Simulation summary

zinc-blende AlAs (F-43m), +1.6% biaxial strain in the (110) plane | r²SCAN | hole effective mass (harmonic mean over directions): 0.262 m0 | strain energy E$_{s}$: 5.773 meV/atom | mean in-plane stress σ$_{∥}$ (positive = tensile): 2.529 GPa
tetragonal KLi$_{2}$AsO$_{4}$ (I$\bar{4}$2m, #121) | PBEsol (remark: doubtful) | hole effective mass (harmonic mean over directions): 2.816 m0
orthorhombic CaPbTi$_{2}$O$_{6}$ (Pmm2, #25) | LAK (remark: doubtful) | hole effective mass (harmonic mean over directions): 1.415 m0
Y$_{2}$CdS$_{4}$ thiospinel, (001) in-plane biaxial strain of -3% | LDA | hole effective mass (harmonic mean over directions): 0.450 m0 | strain energy E$_{s}$: 10.20 meV/atom | mean in-plane stress σ$_{∥}$ (positive = tensile): -2.289 GPa
trigonal Cd$_{3}$H$_{4}$O$_{5}$ (P$\bar{3}$m1, #164) | LDA (remark: doubtful) | hole effective mass (harmonic mean over directions): 0.964 m0
NaIF2 (R-3m) | PBE+D3(BJ) (remark: doubtful) | hole effective mass (harmonic mean over directions): 2.993 m0
tetragonal Ba$_{3}$ZrTi$_{2}$O$_{9}$ (P4mm, #99) | RPBE (remark: doubtful) | hole effective mass (harmonic mean over directions): 1.234 m0
monoclinic indium(II) selenide (C2/m, #12) | PBEsol+D3 | hole effective mass (harmonic mean over directions): 0.241 m0; vs expt.: InSe (gamma-rhombohedral, R3m): hole mass 0.17 m_e (along c, quoted measured value from earlier work)
PbZrO3 (I4/m), on the lattice of PbTiO3 | PBE | hole effective mass (harmonic mean over directions): 1.183 m0
rhombohedral silver(I) orthoborate (R$\bar{3}$c, #167) | PBE (remark: doubtful) | hole effective mass (harmonic mean over directions): 2.560 m0
zircon-type ScPO4 (I41/amd), -1% biaxial strain in the (001) plane | rSCAN | hole effective mass (harmonic mean over directions): 2.260 m0
GeZrO3 (Amm2), on the lattice of GeSnO3 | PBE | hole effective mass (harmonic mean over directions): 0.783 m0
Sr2OCl2 (Cmmm), at 3 GPa | revPBE (remark: doubtful) | hole effective mass (harmonic mean over directions): 2.056 m0
GaPO4 (I-4), +2.4% uniaxial strain along [110] | PBEsol (remark: doubtful) | hole effective mass (harmonic mean over directions): 4.756 m0
thorium brannerite (ThTi$_{2}$O$_{6}$), +1% axial strain in the [001] direction | PBEsol | hole effective mass (harmonic mean over directions): 1.296 m0 | strain energy E$_{s}$: 0.913 meV/atom | uniaxial tensile stress (negative in compression): 2.268 GPa
monoclinic aluminum orthoniobate (C2/m, #12) | optB86b-vdW (remark: doubtful) | hole effective mass (harmonic mean over directions): 3.073 m0